Compound & Symmetry & System & Method & Remark & Result & observed \\
\hline
Ag2CuSn & Fm-3m & - & SevenNet-0 (machine-learned potential) & - & formation energy 0.09 eV per atom & - \\
RuBi2 & Pnnm & - & HSE06 & - & shear modulus (Hill average) 71.56 GPa; Young's modulus (Hill average) 176.7 GPa; energy relative to the C2/m structure -108.8 meV/atom; Poisson's ratio (Hill average) 0.234; longitudinal speed of sound in a polycrystal 4.105 km/s; transverse speed of sound in a polycrystal 2.417 km/s & - \\
Ga2SeTe2 & R-3m & - & rVV10 & - & density of states within about 0.2 eV of the Fermi level 0.412 states/eV per atom; shear modulus (Hill average) 9.95 GPa; Young's modulus (Hill average) 27.64 GPa; elastic constant C11 70.59 GPa; elastic constant C12 38.90 GPa; elastic constant C13 28.70 GPa & - \\
AuVF6 & R-3 & uniaxial strain ε = +2% along [0001] & GW (G0W0 from PBEsol) & - & calculated band gap 2.49 eV & - \\
bcc Fe & Im-3m & +3% biaxial strain in the (110) plane, other dimensions held & r2SCAN & - & net magnetic moment 2.70 μB per atom & unstrained Fe (Im-3m): saturation moment per atom 2.22 μB (magnetization) \\
NiAgIr3 & Cm & - & MACE-MPA-0 (machine-learned potential) & - & bulk modulus 234 GPa & - \\
Ti2Ir2Co2ZnGa & P-4m2 & - & rVV10 & - & volume 13.9 Å³ per atom & - \\
ScO2 & C2/m & (001) biaxial strain, ε = -1.2% & r2SCAN & - & calculated band gap 3.86 eV & - \\
Sc6AlSn & P4/mmm & +3% [001]/[100] shear strain & r2SCAN & - & mean distance to the nearest neighbour 3.091 Å; shortest distance from Al to its first shell of neighbours 3.068 Å; longest distance from Al to its first shell of neighbours 3.161 Å & - \\
As2STe2 & P2/m & - & rev-vdW-DF2 & - & bulk modulus 38 GPa & - \\
Zn6CTeCl6 & P4/mmm & - & PET-OMat-S (machine-learned potential) & without LO-TO splitting & highest zone-center phonon frequency 750 cm⁻¹ & - \\
KYCl2Br2 & R3m & - & PBEsol & - & hole mass (harmonic mean over directions) 1.054 m_e & - \\
CoPt2In3 & P-3m1 & - & PBEsol & - & formation energy -0.20 eV per atom & - \\
CsMg3ZnPAs2 & Pmm2 & - & PBEsol & - & formation energy -0.57 eV per atom & - \\
SrCaPt4Sb4 & P4mm & (001) biaxial strain, ε = +3% & PBEsol & doubtful & density of states within about 0.2 eV of the Fermi level 0.519 states/eV per atom; energy relative to the unstrained cell 10.56 meV/atom & - \\
SrPbF6 & R-3 & - & HSE06 & - & calculated smallest direct gap 6.187 eV; hole mass (harmonic mean over directions) 1.508 m_e & - \\